Computed values

At the PET-OMat-S+D3(BJ) (machine-learned potential) level, YScO3 (P63/mmc) (under biaxial strain of +1.5% in the (0001) plane) shows a volume of 13.7 Å³ per atom. At the GGA-PBE level, HfZrO4 (P-4m2) (at 20 GPa) shows a volume of 10.4 Å³ per atom. According to PBE+U, LiNiAs2O7 (P21) has a volume of 13.0 Å³ per atom. At the GGA-PBEsol level, RhCu2Al3 (Fmm2) shows a volume of 13.6 Å³ per atom. At the DFT-LDA level, TiTaMo2 (Pmmm) shows a volume of 15.5 Å³ per atom. At the PBE+D3(BJ) level, AuAlI4 (R-3m) shows a volume of 31.0 Å³ per atom. At the DFT-LDA level, Pt2Mo-type VNi2 (ε_[100] = -2%, uniaxial) shows a volume of 10.6 Å³ per atom. In the lab, unstrained VNi2 (Immm) shows a volume of 11.57 Å³/atom (diffraction). According to rev-vdW-DF2, FeSe (Cmme) has a volume of 18.3 Å³ per atom. As measured, FeSe (P4/nmm) has a volume of 19.68 Å³/atom (293 K, diffraction). At the GGA-PBE level, W2IrNi (Pmmm) shows a volume of 14.4 Å³ per atom. At the PET-MAD-S 1.6 (machine-learned potential) level, YSc2InN4 (I4/mmm) shows a volume of 12.6 Å³ per atom. According to GGA-PBE, HfSnO4 (Pmn21) (at a pressure of 20 GPa) has a volume of 11.5 Å³ per atom. According to GGA-PBEsol, HfZr3Ti2N6 (Cm) has a volume of 11.0 Å³ per atom. According to DFT-LDA, CuAu-ordered InGaSb2 (under biaxial strain of +0.5% in the (001) plane) has a volume of 30.5 Å³ per atom. At the PW91 level, ZrTi7N4 (Cm) (under biaxial strain of +2% in the (001) plane) shows a volume of 13.2 Å³ per atom. According to non-SCC DFTB (tight binding), high quartz (SiO2) (under biaxial strain of +1.5% in the (0001) plane) has a volume of 13.2 Å³ per atom. In the lab, unstrained SiO2 (P6222) shows a volume of 13.23 Å³/atom (diffraction). According to PBE+U, Cs4Rb2V2O7 (P21/c) has a volume of 24.1 Å³ per atom. At the r2SCAN meta-GGA level, B3 ZnO shows a volume of 11.8 Å³ per atom. Experiment gives ZnO (P63mc) a volume of 11.90 Å³/atom (293 K, diffraction). According to PET-OMat-S (machine-learned potential), CsFe2SiAs (I4mm) (+1.5% biaxial strain in the (001) plane) (remark: doubtful: it relaxed to a cell whose proportions differ from the given one's by over 8%) has a volume of 22.8 Å³ per atom. At the GGA-PBEsol level, Co2NiSi6 (I4/mmm) (under biaxial strain of +2% in the (001) plane) shows a volume of 12.8 Å³ per atom. At the vdW-DF-C09 level, TiO2-II (Pbcn) (ε_[001] = +0.5%, uniaxial) shows a volume of 10.2 Å³ per atom. Experiment gives unstrained TiO2 (P42/mnm) a volume of 10.39 Å³/atom (diffraction). According to GGA-PBEsol, CoPdNi2Si8 (Cm) (at a pressure of 1.5 GPa) has a volume of 13.4 Å³ per atom. According to DFT-LDA, Ge2As2Te5 (P-3m1) has a volume of 25.8 Å³ per atom. According to PBE+D3(BJ), 1T-PtSe2 (P-3m1) (under biaxial strain of -1.5% in the (0001) plane) has a volume of 19.6 Å³ per atom. When unstrained PtSe2 (P-3m1) is measured, the volume is 20.18 Å³/atom (diffraction). According to MACE-MPA-0 (machine-learned potential), SnIn (Imma) has a volume of 27.4 Å³ per atom. At the SevenNet-0 (machine-learned potential) level, tetragonal PbTiO3 (P4mm) shows a volume of 14.3 Å³ per atom. Experiment gives it a volume of 12.62 Å³/atom (298 K, diffraction). According to rigid-ion Morse (force field), Mg5ZnO6 (C2/m) has a volume of 9.4 Å³ per atom. At the GGA-PBEsol level, Hf2TiC3 (P-3m1) shows a volume of 11.5 Å³ per atom. At the GGA-PBE level, Sr2SnRuO6 (I4/m) shows a volume of 13.5 Å³ per atom. At the PET-MAD-S 1.6 (machine-learned potential) level, Zr2CN (R-3m) (under biaxial strain of -0.5% in the (0001) plane) shows a volume of 12.5 Å³ per atom. At the r2SCAN meta-GGA level, CdSn2O3 (C2/m) (ε_[010] = -1.2%, uniaxial) shows a volume of 17.6 Å³ per atom. At the PET-OMat-S (machine-learned potential) level, Bi4Se3 (R-3m) shows a volume of 31.6 Å³ per atom. Experimentally, it has a volume of 30.08 Å³/atom (diffraction). According to MACE-MPA-0 (machine-learned potential), Pd2Cu (Cmcm) (at 8 GPa) has a volume of 13.7 Å³ per atom.